DFT results

At the HSE06+D3 level, LaHBr2 [R3m] (on the lattice of LaHCl2) shows an average nearest-neighbor distance of 2.670 Å and an avg. NN distance at the Br site (6 neighbors) of 3.014 Å.
According to r2SCAN meta-GGA, FeB2 (iron diboride) [Pnma] has a calculated minimum direct band gap of 0.780 eV.
At the MS0 level, In3AlAs4 [Pmm2] shows a cell volume per atom of 27.0 A^3/atom.
According to HSE06 hybrid DFT, K4H2ClBr [P2/m] (at 6 GPa) has a lattice parameter a of 6.961 Å, a lattice constant b of 3.974 Å, a c of 6.883 Å, a mass per unit volume of 2.529 g/cm³ and an average nearest-neighbor distance of 2.734 Å.
At the DFT (PBEsol) level, β-cristobalite silicon(IV) oxide [I-42d] (+1% uniaxial strain along [100]) (remark: without LO-TO splitting) shows a top zone-centre optical mode of 1116 cm-1. Experiment gives unstrained SiO2 (rutile (stishovite), P42/mnm) a highest zone-centre phonon of 967 cm⁻¹ (Raman scattering).
According to DD-RSH-CAM, CsSrCO3F [P-6m2] (+1.5% biaxial strain in the (11-20) plane) has a calculated E_g of 9.02 eV.
At the r2SCAN meta-GGA level, ScZrTi2P2 [I4mm] shows a formation energy from the elements of -1.27 eV atom⁻¹.
According to HISS, Fr2GeCl4 [I4/mmm] has a calculated E_g of 2.61 eV.
According to PET-OMAD-S (machine-learned potential), MoRh [P4/mmm] (remark: without LO-TO splitting) has a top zone-centre optical mode of 201 cm-1.
At the HSE06 hybrid DFT level, KBiSSe [R3m] shows a calculated E_g of 1.96 eV.
At the HSE06 hybrid DFT level, MgSO4 (anhydrous magnesium sulfate) [Cmcm] shows a calculated E_g of 7.71 eV.
According to DFT (PBEsol), AuAgAl2 [P4/mmm] has a lowest Γ-point phonon frequency excluding acoustic modes (imaginary reported as negative) of 55.04 cm-1.